First-principles data

crystal  symmetry  case  experiment  functional  remark  result
SnCo$_2$Fe  P4/mmm  -  -  DFT-PBEsol  -  lattice constant a 4.058 Å; unit-cell parameter c 3.125 Å; calculated density 9.435 g cm⁻³; ⟨d$_{NN}$⟩ 2.561 Å
Al$_6$PtCoRh$_4$  P4/mmm  -  -  DFT-PBEsol  -  lattice constant a 2.923 Å; unit-cell parameter c 18.33 Å; calculated density 8.778 g cm⁻³; ⟨d$_{NN}$⟩ 2.555 Å
MoKRbCl$_4$Br$_2$  C2  +2.4% strain applied along the [001] axis  -  DFT-r2SCAN  -  lattice constant a 10.09 Å; length of lattice vector b 9.853 Å; unit-cell parameter c 7.296 Å; calculated density 3.232 g cm⁻³; ⟨d$_{NN}$⟩ 2.672 Å; d$_{min}$(Rb–first shell) 3.515 Å
LaCoNb2O7Br  P4/mmm  +1.5% biaxial strain in the (001) plane  -  DFT-r2SCAN  -  lattice constant a 3.946 Å; unit-cell parameter c 11.69 Å; calculated density 5.251 g cm⁻³; ⟨d$_{NN}$⟩ 2.059 Å; d$_{min}$(Br–first shell) 2.790 Å; d$_{max}$ from Br to its first coordination shell 2.790 Å
CdGeI$_4$  C2/m  pressure: 4 GPa  -  r²SCAN+rVV10  -  lattice constant a 14.76 Å; length of lattice vector b 4.097 Å; unit-cell parameter c 7.028 Å; calculated density 6.130 g cm⁻³; ⟨d$_{NN}$⟩ 2.931 Å; d$_{min}$(I–first shell) 2.928 Å
Hg$_2$Cd$_4$SeTe$_5$  Cm  -  -  DFT-HSE06  -  lattice constant a 17.01 Å; length of lattice vector b 4.592 Å; unit-cell parameter c 10.94 Å; calculated density 6.325 g cm⁻³; ⟨d$_{NN}$⟩ 2.784 Å; lattice angle β of the conventional cell 105.6 °
C$_7$H$_6$N$_4$Se  P$\bar{1}$  -  -  HSE06+D3  -  lattice constant a 3.938 Å; length of lattice vector b 8.431 Å; unit-cell parameter c 12.60 Å; calculated density 1.826 g cm⁻³; ⟨d$_{NN}$⟩ 1.232 Å
MoSnSe$_4$  C2/m  -  -  r²SCAN+rVV10  -  lattice constant a 13.41 Å; length of lattice vector b 3.593 Å; unit-cell parameter c 6.756 Å; calculated density 6.167 g cm⁻³; ⟨d$_{NN}$⟩ 2.569 Å; lattice angle β of the conventional cell 118.6 °
Nb$_2$PdSe$_6$  C2/m  biaxial ε$_∥$ = +0.75%, (100) plane  -  r²SCAN+D3(BJ)  -  lattice constant a 13.30 Å; length of lattice vector b 3.564 Å; unit-cell parameter c 8.679 Å; calculated density 6.425 g cm⁻³; ⟨d$_{NN}$⟩ 2.547 Å; d$_{min}$(Nb–first shell) 2.579 Å
aluminum antimonide  R$\bar{3}$m  pressure: 4 GPa  AlSb (F-43m) at ambient pressure: density 4.26 g/cm³ (300 K)  DFT-r2SCAN  -  lattice constant a 3.186 Å; unit-cell parameter c 14.52 Å; calculated density 5.805 g cm⁻³; ⟨d$_{NN}$⟩ 3.040 Å; d$_{min}$(Al–first shell) 3.040 Å; d$_{max}$ from Al to its first coordination shell 3.186 Å
CaAg2GeS4  I-42m  -0.5% uniaxial strain along [001]  -  DFT-HSE06  -  lattice constant a 7.002 Å; unit-cell parameter c 7.137 Å; calculated density 4.334 g cm⁻³; ⟨d$_{NN}$⟩ 2.398 Å; d$_{min}$(S–first shell) 2.211 Å; d$_{max}$ from S to its first coordination shell 2.211 Å
KErO2  R-3m  -0.8% uniaxial strain along [0001]  unstrained KErO2 (R-3m): a = 3.43, c = 18.58 Å; unstrained KErO2 (α-NaFeO2 type, R-3m): density 6.25 g/cm³ (X-ray density)  DFT-PBEsol  doubtful: the cells may be in different spin or electronic states, so their differences needn't come from the stated change  lattice constant a 3.425 Å; calculated density 6.401 g cm⁻³; ⟨d$_{NN}$⟩ 2.396 Å; d$_{min}$(K–first shell) 2.751 Å; d$_{max}$ from K to its first coordination shell 2.751 Å; mean lateral strain ε$_{lat}$ 0.100 %
NbZrO$_4$  R$\bar{3}$m  -1% strain applied along the [0001] axis  -  DFT-r2SCAN  -  lattice constant a 3.580 Å; unit-cell parameter c 17.22 Å; calculated density 6.468 g cm⁻³; ⟨d$_{NN}$⟩ 2.155 Å; d$_{min}$(O–first shell) 2.132 Å; d$_{max}$ from O to its first coordination shell 2.538 Å
stannite-type CdCu$_2$GeTe$_4$  -  -  a = 6.127 Å (tetragonal, X-ray diffraction), density 6.12 g/cm³ (stannite, 300 K, X-ray)  DFT-r2SCAN  -  lattice constant a 6.183 Å; unit-cell parameter c 12.00 Å; calculated density 5.955 g cm⁻³; ⟨d$_{NN}$⟩ 2.614 Å; d$_{min}$(Cd–first shell) 2.841 Å; d$_{max}$ from Cd to its first coordination shell 2.841 Å
IrGa$_6$TeSe  P$\bar{6}$2c  -  -  DFT-r2SCAN  -  lattice constant a 6.991 Å; unit-cell parameter c 8.560 Å; calculated density 7.490 g cm⁻³; ⟨d$_{NN}$⟩ 2.640 Å
Hf3Mn2Ag  P4/mmm  -  -  DFT-PBEsol  -  lattice constant a 3.119 Å; unit-cell parameter c 10.21 Å; calculated density 12.59 g cm⁻³; ⟨d$_{NN}$⟩ 2.716 Å
ordered ScSbSe$_{1.5}$Te$_{1.5}$  Pm  pressure: 4 GPa  -  r²SCAN+D3(BJ)  -  lattice constant a 6.845 Å; length of lattice vector b 3.949 Å; unit-cell parameter c 9.790 Å; calculated density 6.170 g cm⁻³; ⟨d$_{NN}$⟩ 2.724 Å; d$_{min}$(Te–first shell) 2.698 Å
Zn$_2$CuCaSe$_4$  I$\bar{4}$2m  +1.2% strain applied along the [110] axis  -  DFT-r2SCAN  -  lattice constant a 5.788 Å; unit-cell parameter c 11.93 Å; calculated density 4.573 g cm⁻³; ⟨d$_{NN}$⟩ 2.477 Å; d$_{min}$(Cu–first shell) 2.411 Å; d$_{max}$ from Cu to its first coordination shell 2.418 Å
Cd$_4$PbS$_3$Te$_2$  I4/mmm  -  -  DFT-r2SCAN  -  lattice constant a 4.147 Å; unit-cell parameter c 29.04 Å; calculated density 6.706 g cm⁻³; ⟨d$_{NN}$⟩ 2.756 Å
ordered FeSi$_{0.75}$Ge$_{1.25}$  C2  -  -  DFT-PBEsol  -  lattice constant a 9.864 Å; length of lattice vector b 8.105 Å; unit-cell parameter c 5.715 Å; calculated density 5.980 g cm⁻³; ⟨d$_{NN}$⟩ 2.249 Å; lattice angle β of the conventional cell 125.4 °
MnCrV$_4$  P4/mmm  -  -  DFT-r2SCAN  -  lattice constant a 2.893 Å; unit-cell parameter c 8.847 Å; calculated density 6.970 g cm⁻³; ⟨d$_{NN}$⟩ 2.486 Å; d$_{min}$(Cr–first shell) 2.491 Å; d$_{max}$ from Cr to its first coordination shell 2.491 Å
Zr2S3Se  Fmm2  -  -  rVV10  -  lattice constant a 6.253 Å; length of lattice vector b 9.365 Å; unit-cell parameter c 8.009 Å; calculated density 5.064 g cm⁻³; ⟨d$_{NN}$⟩ 2.561 Å; d$_{min}$(Se–first shell) 2.398 Å
hexagonal ZrO  P-62m  +1% biaxial strain in the (0001) plane  -  DFT-r2SCAN  -  lattice constant a 5.339 Å; unit-cell parameter c 3.172 Å; calculated density 6.822 g cm⁻³; ⟨d$_{NN}$⟩ 2.195 Å; d$_{min}$(O–first shell) 2.158 Å; d$_{max}$ from O to its first coordination shell 2.270 Å
1T-Sc$_2$CCl$_2$  -  -  a = 3.399, c = 8.858 Å (1T)  rVV10  -  lattice constant a 3.452 Å; unit-cell parameter c 8.859 Å; calculated density 3.140 g cm⁻³; ⟨d$_{NN}$⟩ 2.448 Å
GaAl5N5Sb  P3m1  -  -  r²SCAN+rVV10  -  lattice constant a 3.100 Å; unit-cell parameter c 18.84 Å; calculated density 4.197 g cm⁻³; ⟨d$_{NN}$⟩ 1.966 Å
FeCoPd4Ni5  Cm  -  -  DFT-PBEsol  -  lattice constant a 13.10 Å; length of lattice vector b 3.648 Å; unit-cell parameter c 5.790 Å; calculated density 10.38 g cm⁻³; ⟨d$_{NN}$⟩ 2.480 Å; lattice angle β of the conventional cell 105.3 °
lanthanum yttrium oxide  Imma  biaxial ε$_∥$ = -1%, (100) plane  -  DFT-HSE06  -  lattice constant a 6.045 Å; length of lattice vector b 8.588 Å; unit-cell parameter c 5.847 Å; calculated density 6.035 g cm⁻³; ⟨d$_{NN}$⟩ 2.244 Å; d$_{min}$(La–first shell) 2.290 Å
Ta4V6GeSi  P-3m1  +2% biaxial strain in the (0001) plane  -  DFT-r2SCAN  -  lattice constant a 5.045 Å; unit-cell parameter c 8.218 Å; calculated density 10.36 g cm⁻³; ⟨d$_{NN}$⟩ 2.613 Å; d$_{min}$(V–first shell) 2.431 Å; d$_{max}$ from V to its first coordination shell 2.614 Å
SnSrTeO$_6$  P312  -  -  DFT-r2SCAN  -  lattice constant a 5.323 Å; unit-cell parameter c 5.366 Å; calculated density 5.422 g cm⁻³; ⟨d$_{NN}$⟩ 2.019 Å
tetracyanoethylene  P2$_1$/c  pressure: 2 GPa  C6N4 (P21/c): b = 6.214 Å (295 K, diffraction, on the paper's own axes)  HSE06+D3  -  lattice constant a 6.678 Å; length of lattice vector b 5.861 Å; unit-cell parameter c 9.220 Å; calculated density 1.551 g cm⁻³; ⟨d$_{NN}$⟩ 1.192 Å; d$_{min}$(N–first shell) 1.151 Å
Ni$_7$Ir  Fm$\bar{3}$m  -  -  DFT-PBEsol  -  lattice constant a 7.053 Å; calculated density 11.42 g cm⁻³; ⟨d$_{NN}$⟩ 2.494 Å
Zn$_4$Cd$_2$MgTe$_7$  R3m  biaxial ε$_∥$ = -0.75%, (0001) plane  -  DFT-r2SCAN  -  lattice constant a 4.404 Å; unit-cell parameter c 77.06 Å; calculated density 5.402 g cm⁻³; ⟨d$_{NN}$⟩ 2.679 Å; d$_{min}$(Te–first shell) 2.643 Å; d$_{max}$ from Te to its first coordination shell 2.822 Å